First-principles data

TaYO₄ (space group #36), uniaxial strain ε = +1.5% along [001]; DFT (r2SCAN); volume 13.2 A^3/atom [experiment: unstrained TaYO4 (P2/c): volume = 12.21 Å³/atom (diffraction)]
SnZnCu₂S₄ (space group #40); DFT (r2SCAN); volume 20.0 A^3/atom [experiment: SnZnCu2S4 (I-4): volume = 20.02 Å³/atom (293 K, diffraction)]
Mg₂Hg₂S₃Te (space group #8); DFT (r2SCAN); volume 26.7 A^3/atom
AgMo₄ (space group #87); DFT-PBEsol; volume 15.6 A^3/atom
Zn₅Pd₄ (space group #139); PET-OMat-S (machine-learned potential); volume 14.8 A^3/atom
Bi₃Tl₃Te₅Se (space group #8); hybrid DFT (HSE06); volume 35.1 A^3/atom
Ni₅PtCo₆ (space group #71); EAM (force field); volume 11.2 A^3/atom
SnAl₂BaO₆ (space group #123), external pressure of 8 GPa; PET-OMat-S (machine-learned potential); volume 10.6 A^3/atom
monoclinic benzene (C₆H₆); HSE06+D3; volume 9.5 A^3/atom [experiment: volume = 8.51 Å³/atom (296 K, diffraction)]
TlCsCl₃ (space group #221); DFT-PBEsol; volume 32.4 A^3/atom
Mn₂Zn₅Sb (space group #107); DFT (r2SCAN) (remark: not the ground state); volume 16.4 A^3/atom
TaSr₂NO₃ (space group #71), external pressure of 8 GPa; PET-MAD-S 1.6 (machine-learned potential); volume 14.0 A^3/atom
Mn2Co4SiGe (space group P4/mmm), +2% biaxial strain in the (001) plane; DFT (r2SCAN); volume 11.4 A^3/atom
ZnCo₃Y₄ (space group #25), -1% (010) biaxial strain; DFT (r2SCAN) (remark: doubtful: it relaxed to a cell whose proportions differ from the given one's by over 8%); volume 21.4 A^3/atom
Cu₇Li₃ (space group #12); PET-MAD-S 1.6 (machine-learned potential); volume 11.7 A^3/atom
Sc2AsSb (space group R-3m), +0.75% biaxial strain in the (10-10) plane; DFT-PBEsol; volume 22.3 A^3/atom
Bi₂Ca₅O₂ (space group #123); MS-B86bl; volume 25.1 A^3/atom
YAu2Al2 (space group I4/mmm); DFT (LDA); volume 18.9 A^3/atom
tetradymite-type Bi₂Te₂Se, uniaxial strain ε = -1.5% along [11̄00]; r2SCAN+D3(BJ); volume 32.8 A^3/atom
LiZrCoPb (space group P42/mmc); DFT (r2SCAN); volume 16.6 A^3/atom
RuPd3Co2 (space group P3m1); PET-OMat-S (machine-learned potential); volume 13.7 A^3/atom
GaAl₅N₅As (space group #1); PET-OMAD-S+D3(BJ) (machine-learned potential); volume 12.0 A^3/atom
C2CdN2Se2 (space group P21/c); r2SCAN+D3(BJ)-ATM; volume 20.3 A^3/atom
Ni2Ge (space group P63/mmc), -0.8% uniaxial strain along [11-20]; DFT-PBEsol; volume 11.4 A^3/atom
BeSe₂ (space group #58); hybrid DFT (HSE06); volume 17.5 A^3/atom
SnZn₂Cu₄GeSe₈ (space group #5); DFT (r2SCAN); volume 22.5 A^3/atom
SnPb2TeO4Br2 (space group Amm2), +1.2% biaxial strain in the (100) plane; DFT (r2SCAN); volume 20.8 A^3/atom
Zn₇Ba₂Ge (space group #115); DFT-PBEsol; volume 21.1 A^3/atom
AlPd₆Ta (space group #123), uniaxial strain ε = +1% along [001]; DFT-PBEsol; volume 14.6 A^3/atom
ZrSn₃S₃Se₅ (space group #8); MACE-MPA-0+D3(BJ) (machine-learned potential); volume 24.3 A^3/atom
CCl₃F₃Si (space group #12); r2SCAN+D3(BJ); volume 20.7 A^3/atom [experiment: volume = 21.24 Å³/atom (diffraction)]
EuCu2Ga2 (space group P4/nmm); HSE12; volume 19.0 A^3/atom